| Crystal | Space group | System | Functional | Remark | Result | expt. |
|---|---|---|---|---|---|---|
| CuZn$_{3}$Ru$_{4}$V$_{4}$ | I4mm | - | SevenNet-0 (machine-learned potential) | - | formation energy -0.22 eV/atom | - |
| Rh$_{3}$Cr | Pm$\bar{3}$m | - | LDA | - | volume 12.8 Å³/atom | - |
| AcFeO6Br | P312 | - | r2SCAN | - | formation energy -1.34 eV/atom | - |
| Pd$_{3}$Co$_{7}$Fe$_{2}$ | Cm | - | EAM (force field) | - | volume 12.3 Å³/atom | - |
| WMoP2As2 | Cm | - | r2SCAN | - | shortest distance from As to its first shell of neighbours 2.289 Å; longest distance from As to its first shell of neighbours 2.622 Å | - |
| ordered CdW$_{0.5}$Mo$_{0.5}$N$_{2}$ | P$\bar{6}$m2 | - | AM05 | - | density of states within about 0.2 eV of the Fermi level 0.121 states/eV per atom | - |
| titanium disulfide | P6$_{3}$/mmc | - | rSCAN | doubtful: it includes the strain energy of another functional's geometry | energy relative to the C2/m structure -9.70 meV/atom | - |
| ordered K$_{2}$Na$_{0.5}$Li$_{0.5}$BP$_{2}$ | Cm | - | r2SCAN | - | onset of strong absorption (10 per μm) 2.656 eV; reflectance at 589 nm 20.34 %; refractive index at 589 nm 2.643; extinction coefficient at 589 nm 0.000; refractive index at 193 nm 1.721; extinction coefficient at 193 nm 1.195 | - |
| CrBO$_{4}$ | I$\bar{4}$ | - | r2SCAN-L | - | electron effective mass 4.82 m_e | - |
| Gd3In5O12 | Ia-3d | - | r2SCAN | - | computed band gap 2.40 eV | - |
| A15 IrNb$_{3}$ | - | - | r2SCAN | - | density of states within about 0.2 eV of the Fermi level 0.602 states/eV per atom; shear modulus (Hill average) 110.9 GPa; Young's modulus (Hill average) 287.5 GPa; elastic constant C11 446.9 GPa; elastic constant C12 129.1 GPa; elastic constant C44 86.87 GPa | - |
| NaB$_{6}$C | Amm2 | +2% biaxial strain in the (001) plane | PBEsol | doubtful | hole mass (harmonic mean over directions) 0.606 m_e | - |
| TiSc$_{2}$As$_{3}$ | P$\bar{3}$m1 | - | TM | - | density of states within about 0.2 eV of the Fermi level 0.411 states/eV per atom | - |
| Sc$_{4}$YN$_{5}$ | I4/m | - | PBEsol | - | shear modulus (Hill average) 152.1 GPa; Young's modulus (Hill average) 364.1 GPa; elastic constant C11 404.9 GPa; elastic constant C12 99.56 GPa; elastic constant C13 99.15 GPa; elastic constant C33 395.6 GPa | - |
| scandium phosphide | P6$_{3}$/mmc | started as wurtzite | HSE06 | - | density of states within about 0.2 eV of the Fermi level 0.030 states/eV per atom | - |
| Al$_{3}$Ru | P6$_{3}$/mmc | -2% biaxial strain in the (11-20) plane | r2SCAN | - | strain normal to the (11-20) plane 1.220 % | - |
| ordered GaSe$_{0.625}$S$_{0.375}$ | P3m1 | at 1 GPa | HSE06+D3 | - | volume 22.9 Å³/atom | - |
| Ni$_{3}$RuGe$_{2}$Si$_{2}$ | Amm2 | - | r2SCAN | - | formation energy -0.27 eV/atom | - |
| TiAl2Pt | P4/mmm | - | r2SCAN-L | doubtful: it includes the strain energy of another functional's geometry | formation energy -0.77 eV/atom | - |
| NaBaCdBi | F-43m | - | MACE-MPA-0 (machine-learned potential) | - | longitudinal speed of sound in a polycrystal 2.328 km/s; transverse speed of sound in a polycrystal 1.154 km/s; elastic Debye temperature 118.3 K | - |
| NbS | P-6m2 | - | PET-OMat-S (machine-learned potential) | - | volume 15.9 Å³/atom | volume = 15.55 Å³/atom (diffraction) |
| BiYO$_{4}$ | I4$_{1}$/amd | - | r2SCAN | doubtful: two programs disagree under PBEsol | computed band gap 1.40 eV | - |
| CuNi | Pm$\bar{3}$m | on the lattice of IrCu | optB86b-vdW | - | density of states within about 0.2 eV of the Fermi level 1.727 states/eV per atom; mean Fermi velocity 1.722 10⁵ m/s; spin polarisation near the Fermi level -63.35 %; largest spin moment on one atom 0.267 μB | - |
| Cu2ZnSnS4 | I-4 | -3.6% uniaxial strain along [110] | r2SCAN | - | computed smallest direct gap 0.500 eV | - |
| Ga2PAs | P-3m1 | - | r2SCAN | - | density 5.643 g/cm³; mean distance to the nearest neighbour 2.561 Å; lattice constant a 3.663 Å; lattice constant c 24.86 Å; mean distance from the Ga site to its first shell of neighbours 2.692 Å | - |
| ordered MgSn$_{0.75}$Ge$_{0.25}$Sb$_{2}$ | P1 | - | PET-MAD-S 1.6 (machine-learned potential) | - | lowest optical phonon at the zone centre (negative if imaginary) 36.20 cm⁻¹ | - |
| SnRb$_{2}$Se$_{2}$O$_{8}$ | R$\bar{3}$m | - | PBEsol | without LO-TO splitting | highest zone-center phonon 888 cm-1 | - |
| Al$_{3}$Ga$_{2}$O$_{8}$ | C2/m | -0.5% uniaxial strain along [100] | PBEsol | - | volume 9.8 Å³/atom | - |
| Pt$_{5}$CoFe | R3m | - | optPBE-vdW | - | density of states within about 0.2 eV of the Fermi level 1.027 states/eV per atom; spin polarisation near the Fermi level -20.72 %; largest spin moment on one atom 2.888 μB | - |
| Cd2Hg2SSe3 | R3m | - | PET-MAD-S 1.6 (machine-learned potential) | - | volume 28.4 Å³/atom | - |
| HfSn2PtS8 | P3m1 | +2.4% biaxial strain in the (0001) plane | r2SCAN+rVV10 | - | lattice constant a 3.707 Å; lattice constant c 22.74 Å; density 5.323 g/cm³; mean distance to the nearest neighbour 2.538 Å; shortest distance from Sn to its first shell of neighbours 2.583 Å; longest distance from Sn to its first shell of neighbours 2.585 Å | - |
| Cs2IrCl2Br4 | I4/mmm | - | BLYP | doubtful: the smearing may have much effect on the result | density of states within about 0.2 eV of the Fermi level 0.995 states/eV per atom; spin polarisation near the Fermi level -43.06 %; largest spin moment on one atom 0.406 μB | - |